First-principles data

Cs6TeSO8F2 (space group F-43m, No. 216) (biaxially strained by -3% in the (111) plane) was studied in PET-OMAD-S (machine-learned potential), where its volume equals 23.6 Å3/atom.

In2Ga2AsSb3 (space group P3m1, No. 156) was studied in r2SCAN, where its volume equals 30.5 Å3/atom.

Experimentally, RbI (Fm-3m) has a volume of 49.47 Å³/atom (diffraction). Within HSE06, RbI (space group R3m) is found to have a volume of 51.7 Å3/atom.

LuSeO3F (space group P-1, No. 2) was studied in PBEsol, where its volume equals 15.5 Å3/atom.

Within HSE12, Ag2HgSnSe3Te (space group Cm, No. 8) is found to have a volume of 29.5 Å3/atom.

Within r2SCAN, CoCuAl2 (space group I4/mmm, No. 139) is found to have a volume of 12.0 Å3/atom.

Within r2SCAN, Lu3PtAu2 (space group P4/mmm, No. 123) is found to have a volume of 20.9 Å3/atom.

Ti4Nb4W4CoCu3 (space group P-43m, No. 215) was studied in HSE06, where its volume equals 15.5 Å3/atom.